DFT results

SevenNet-l3i5 (machine-learned potential) gives BiCl2N2Ta in Cmmm, #65 a B_0 of 110 GPa.

GGA-PBE gives AgAu in R-3m, #166 a cell parameter a of 2.930 Å, a cell length c of 14.49 Å, a mass density of 14.10 g/cm^3, an average nearest-neighbor distance ⟨d_NN⟩ of 2.930 Å and a shortest interatomic distance involving Au of 2.930 Å.

r²SCAN gives Al2AsGaSb2 in P3m1, #156 (under biaxial strain of -1.5% in the (0001) plane) a volume of 26.3 Å³ per atom.

Experimentally, Ag2Se (P212121) at ambient pressure has a volume of 19.86 Å³/atom (290 K, diffraction). MACE-MPA-0 (machine-learned potential) gives Ag2Se in Pn-3m, #224 (P = 1 GPa) a volume of 30.6 Å³ per atom.

Measurements on BaZrO3 (Pm-3m) find a band gap of 5.3 eV (cubic perovskite). GW (G0W0 from PBE) predicts that cubic BaZrO3 in Pm-3m has a calculated band-gap energy of 4.49 eV.

HSE06@PBE gives O6Si2Zr in C222, #21 a calculated band-gap energy of 6.78 eV.

PET-OMat-S (machine-learned potential) predicts that CdZn2Te3 in P63mc has a volume of 31.8 Å³ per atom.

GGA-PBE gives NaNbS2 in P63/mmc, #194 (under biaxial strain of +3% in the (10-10) plane) (remark: without LO-TO splitting) a highest Γ-point phonon frequency of 390 cm-1.

DFT-LDA predicts that BiGeSb3Te7 in P3m1, #156 has a B_0 of 44 GPa.

GGA-PBEsol predicts that GaIn6As5Sb2 in R3m has an E_f of -0.13 eV/atom.

r²SCAN gives a sheet of ordered VS1.5Se0.5 (+4% in-plane biaxial strain) (remark: doubtful) an ionization energy of 6.00 eV.

In the lab, Cr2Te3 (P-31c) shows an ordered moment of 2.1 μB (for Cr, neutron diffraction). DFT-LDA gives Cr2Te3 in P-31c, #163 a DOS within ~0.4 eV of E_F of 0.512 states/eV per atom, a spin polarization near E_F of 41.67 % and a maximum spin magnetic moment on a single atom of 2.800 μ_B.

GGA-PBEsol predicts that ordered NiP0.5As0.5 in C2/m, #12 (P = 6 GPa) has a volume of 12.6 Å³ per atom.

GGA-PBEsol gives ordered W0.5Mo0.5O3 in P4cc, #103 (under biaxial strain of +1% in the (110) plane) a cell parameter a of 5.239 Å, a cell length c of 8.055 Å, a mass density of 5.645 g/cm^3, an average nearest-neighbor distance ⟨d_NN⟩ of 1.811 Å, a shortest O–neighbor distance in the first coordination shell of 1.710 Å and a longest O bond length in the first coordination shell of 1.902 Å.

revPBE gives PtSiTi in F-43m, #216 (ε_biax = -2.4% in the (001) plane, all other strains zero) an E_strain of 23.35 meV per atom and a mean in-plane stress σ_∥ (positive = tensile) of -9.522 GPa.

DFT-LDA predicts that CaCu2O8Sb2Sr2 in I4/mmm, #139 (remark: doubtful) has a DOS within ~0.4 eV of E_F of 0.164 states/eV per atom.

GGA-PBEsol predicts that Na2TaNbO6 in Fm-3m (+1% uniaxial strain along [110]) (remark: doubtful) has a m_e* of 0.39 m₀.

GGA-PBE gives AlCoCu2 in P4mm, #99 a DOS within ~0.2 eV of E_F of 0.485 states/eV per atom, a mean Fermi velocity ⟨v_F⟩ of 4.024 10⁵ m/s, a spin polarization near E_F of 10.96 % and a maximum spin magnetic moment on a single atom of 0.409 μ_B.

r²SCAN predicts that B2 ScCu in Pm-3m has a B_0 of 96 GPa.

Experiment gives BeSe (F-43m) a band gap of 4.0 eV. HSE06@PBE predicts that BeSe in P42/mnm, #136 has a calculated band-gap energy of 3.74 eV.

PET-MAD-S 1.6 (machine-learned potential) predicts that Ru3Ir in Pmm2 (-0.75% biaxial strain in the (010) plane) has an E_strain of 2.712 meV per atom and a mean in-plane stress σ_∥ (positive = tensile) of -4.344 GPa.

As measured, GaP (sphalerite, F-43m) has a formation enthalpy of -24.4 kcal/mol (298 K, dissociation pressure). r²SCAN predicts that wurtzite GaP in P63mc, #186 (remark: doubtful: it includes the strain energy of another functional's geometry) has an E_f of -0.48 eV/atom.

PET-OMAD-S (machine-learned potential) predicts that Al2B3N5 in C2 (+1.5% biaxial strain in the (001) plane) has a volume of 7.7 Å³ per atom.

DFT-LDA gives Hg5Zn3S4Se4 in Cm (remark: doubtful: it includes the strain energy of another functional's geometry) an E_f of -0.36 eV/atom.

GGA-PBEsol predicts that Pt3Se8Ta2 in Pbam, #55 has a volume of 22.3 Å³ per atom.

r2SCAN+D3(BJ) gives P4Si3 in P63, #173 a m_e* of 0.49 m₀.

WC gives HfMoN2 in P-3m1 (remark: doubtful) a DOS within ~0.2 eV of E_F of 0.255 states/eV per atom.

Experiment gives SZn (hexagonal (C6v)) at ambient pressure an electron mass of 0.28 m_e (single crystal). DFT-LDA predicts that 8H-SZn in P63mc, #186 (P = 8 GPa) has a m_e* of 0.19 m₀.

GGA-PBE predicts that FeMnNi3Pd3 in Amm2, #38 (uniaxial [010] strain of +1.5%) has a cell parameter a of 3.721 Å, a b lattice parameter of 7.676 Å, a cell length c of 7.395 Å, a mass density of 9.530 g/cm^3, an average nearest-neighbor distance ⟨d_NN⟩ of 2.590 Å and a shortest Mn–neighbor distance in the first coordination shell of 2.597 Å.

GGA-PBEsol predicts that Ir3O8Rh in Cmmm, #65 (under biaxial strain of -1% in the (001) plane) has a DOS within ~0.4 eV of E_F of 0.457 states/eV per atom.

MACE-MPA-0 (machine-learned potential) gives Ge2Pb3Sn in P3m1, #156 (remark: doubtful: it relaxed to a cell whose proportions differ from the given one's by over 8%) an elastic stiffness coefficient c44 of 0.99 GPa.

r²SCAN predicts that β-NaS has a m_e* of 0.51 m₀.